First-principles data

Formula & Symmetry & System & measured & Functional & Result \\
\hline
Ca$_8$Y$_7$Bi$_8$AlSe$_{32}$ & Cm & - & - & HSEsol & volume 27.8 A^3/atom \\
In$_2$ThSe$_3$ & P2$_1$/m & - & - & r2SCAN+rVV10 & theoretical band gap 1.16 eV \\
W15MnB16 & C2 & (110) surface & - & r²SCAN & surface energy γ 3.00 J/m2 \\
NaAg15Cd8Si8S32 & P1 & - & - & r2SCANh & theoretical band gap 2.23 eV \\
HfTiN & Imma & - & - & r²SCAN & net magnetic moment μ 0.00 μB/atom \\
Hg$_3$TeS$_2$ & Imm2 & - & - & r2SCAN+rVV10 & ΔE$_f$ -0.17 eV/atom \\
La$_2$CdO$_4$ & Fd$\bar{3}$m & - & - & HSE06 & ΔE$_f$ -2.64 eV/atom \\
CaAs$_2$P & P$\bar{1}$ & (1$\bar{1}$0) surface & - & r²SCAN & surface energy γ 0.54 J/m2 \\
Sc$_2$SbS & Pnma & (101) surface & - & r²SCAN & work function Φ 3.70 eV \\
Sr$_2$Nb$_5$O$_9$ & P4/mmm & - & - & r²SCAN & ΔE$_f$ -2.79 eV/atom \\
LiZr$_8$Nb$_7$C$_{16}$ & P$\bar{1}$ & - & - & r²SCAN & density ρ 6.78 g/cm3; decomposition energy (negative if stable) 72 meV/atom; crystal binding energy relative to isolated atoms 7.42 eV/atom; N(E$_F$) 0.23 per eV per atom \\
double perovskite NaLa$_2$RuO$_6$ & - & - & ordered moment = 1.87 μB (monoclinic double perovskite, for Ru, 4 K, neutron powder diffraction) & r²SCAN & max. atomic moment 1.58 μB; μ_0M_s 0.00 T; energetic preference for ferromagnetism over the lowest-lying alternative ordering -9 meV per magnetic atom \\